First-principles data

HSE06@PBE run on GeSi3O8 (Cmmm), (001)-plane biaxial strain: +0.8% finished: calculated band-gap energy = 5.82 eV
LDA run on GeSi5C6 (P31m) finished: calculated band-gap energy = 2.28 eV
MACE-MPA-0 (machine-learned potential) run on SiGeS4 (P21) finished: lowest Γ-point phonon frequency excluding acoustic modes (imaginary reported as negative) = 49.92 cm^-1
PBE0 run on Ga3SbPAs (P3m1) finished: calculated band-gap energy = 0.00 eV
PBEsol run on NbMoTiVSi4 (Pmm2), (010)-plane biaxial strain: +2.4% finished: cell volume per atom = 14.8 Å3/atom
CHGNet 0.3.0 (machine-learned potential) run on BN (F-43m), -3% [111] uniaxial strain (remark: without LO-TO splitting) finished: highest-frequency Γ mode without LO–TO splitting = 809 cm^-1; vs experimental value: unstrained BN (zinc blende, F-43m): highest zone-centre phonon = 1055 cm⁻¹ (UV Raman)
GFN1-xTB (tight binding) run on Sn2Ge5Si (Fmm2) finished: cell volume per atom = 25.7 Å3/atom
AM05 run on cubic perovskite PbSnO3 (Pm-3m) finished: cell volume per atom = 13.9 Å3/atom; vs experimental value: PbSnO3 (Fd-3m): volume = 15.39 Å³/atom (diffraction)
r²SCAN run on In2GaSe3 (Immm) finished: cell volume per atom = 24.0 Å3/atom
PET-OMat-S (machine-learned potential) run on TiVGe4 (F222), +2% [010] uniaxial strain finished: cell volume per atom = 15.7 Å3/atom
r²SCAN run on Cd3HgZn2S6 (Cm), +2.4% [100] uniaxial strain finished: cell volume per atom = 23.6 Å3/atom
GW (G₀W₀@PBE) run on Mo2S3Se (P3m1) finished: calculated band-gap energy = 1.02 eV; vs experimental value: Mo2S3Se (alloy, P63/mmc): optical gap = 1.79 eV (1 layer, photoluminescence)